First-principles data

At the PBEsol level, cubic perovskite ZrBaO₃ shows a mean atomic volume of 14.6 Å³ per atom. In experiments on it, the volume is 14.73 Å³/atom (diffraction).

At the PBE level, Mn3Co3S8 (space group R-3m) shows a mean atomic volume of 15.5 Å³ per atom.

At the PBEsol level, Mg3PAs (space group Cmme) (-3% biaxial strain in the (100) plane, other dimensions held) shows a strain energy per atom of 19.08 meV atom⁻¹ and a direction-averaged in-plane stress σ_ip (positive for tension) of -4.793 GPa.

According to HSE06, ceria (CeO₂) (space group Fm3̄m, cubic) has a calculated smallest valence-to-conduction band gap at the same k-point of 3.663 eV. When CeO2 (Fm-3m) is measured, the smallest direct gap is 3.37 eV (fluorite, powder, diffuse reflectance).

At the GFN1-xTB (tight binding) level, orthorhombic ZrW₃Se₈ (space group Pmm2, orthorhombic) (ε_[001] = -0.5%, uniaxial) shows a calculated band gap of 0.00 eV.

At the rSCAN level, Zr7NiSi8 (space group Pm) (remark: doubtful: it includes the strain energy of another functional's geometry) shows a ΔE_f of -0.80 eV per atom.

According to PBEsol, orthorhombic NiCoMn₂ (space group Pmmm, orthorhombic) (biaxially strained by -1.5% in the (001) plane) has a total magnetic moment per atom of 0.00 Bohr magnetons per atom.

According to PBE, a 2D sheet of Bi₂S₃ (using the Bi₂Se₃ cell parameters) has a hole eff. mass (directional harmonic avg.) of 1.385 m0.

At the r2SCAN level, tetragonal ZnCoRb₂F₆ (space group P4/mmm, tetragonal) shows a total magnetic moment per atom of 0.30 Bohr magnetons per atom.

According to PBEsol, trigonal SnIn₆Au₂ (space group P3̄m1, trigonal) (remark: doubtful) has a density of states within about 0.4 eV of the Fermi energy of 0.330 states/eV per atom.

At the MACE-MPA-0 (machine-learned potential) level, tetragonal InTlClBr (space group P4mm, tetragonal) shows a mean atomic volume of 32.7 Å³ per atom.

At the PBE level, hexagonal CrNbSi (space group P6̄2m, hexagonal) (ε_[112̄0] = -0.8%, uniaxial) shows a density of states within about 0.2 eV of the Fermi energy of 0.557 states/eV per atom, a strain energy per atom of 0.804 meV atom⁻¹ and a uniaxial stress (tension positive) of -2.150 GPa.

According to HSEsol, KLaTi2O6 (space group Amm2) (at 8 GPa) has a calculated band gap of 3.31 eV.

At the bond-order (force field) level, monoclinic ordered CdSe₀.₂₅Te₀.₇₅ (space group Pm, monoclinic) shows a mean atomic volume of 32.3 Å³ per atom.

At the HSE06 level, In3AlGa2S3Se3 (space group Cm) shows a calculated band gap of 1.68 eV.

According to PBE, tetragonal CoCu₃Sb₂ (space group P4mm, tetragonal) (remark: doubtful) has a density ρ of 8.657 g/cm³, a mean NN distance of 2.591 Å, a lattice constant a of 3.856 Å, a c-axis length of 6.361 Å and a Co-site bond length averaged over the 9 nearest neighbours of 2.665 Å.

According to PBEsol+SOC, δ-TaN (space group Fm-3m) has a density of states at the Fermi level of 0.404 states/eV per atom and a mean Fermi velocity ⟨v_F⟩ of 9.411 10⁵ m/s.

According to PBE, monoclinic Ga₃Ir₂La₂Sb₃ (space group Cm, monoclinic) (+2% biaxial strain in (001), no Poisson relaxation) has a mean NN distance of 2.684 Å, a minimum distance from Ir to its nearest neighbors of 2.456 Å and a largest Ir–ligand distance in the first coordination shell of 2.628 Å.

At the SevenNet-l3i5 (machine-learned potential) level, orthorhombic TaSi₂C₃ (space group Imm2, orthorhombic) shows a ΔE_f of -0.08 eV per atom.

At the MACE-MPA-0 (machine-learned potential) level, rhombohedral Ni₃Fe₂ (space group R3̄m, rhombohedral) shows a bulk modulus K of 180 GPa.

According to TPSS, monoclinic Fe₂PAsSe₆ (space group Cm, monoclinic) has a density of states within about 0.2 eV of the Fermi energy of 0.618 states/eV per atom.

According to PW91, rhombohedral ZrSrO₃ (space group R3m, rhombohedral) has a calculated smallest valence-to-conduction band gap at the same k-point of 3.828 eV.

According to MACE-MPA-0 (machine-learned potential), trigonal Al₂ZnSrAs (space group P3m1, trigonal) has a lowest optical-branch frequency at the BZ center (negative for an imaginary mode) of 54.75 cm-1.

At the revTPSS level, orthorhombic Ru₂SrPbO₆ (space group Imm2, orthorhombic) (remark: doubtful: it includes the strain energy of another functional's geometry) shows a ΔE_f of -1.37 eV per atom.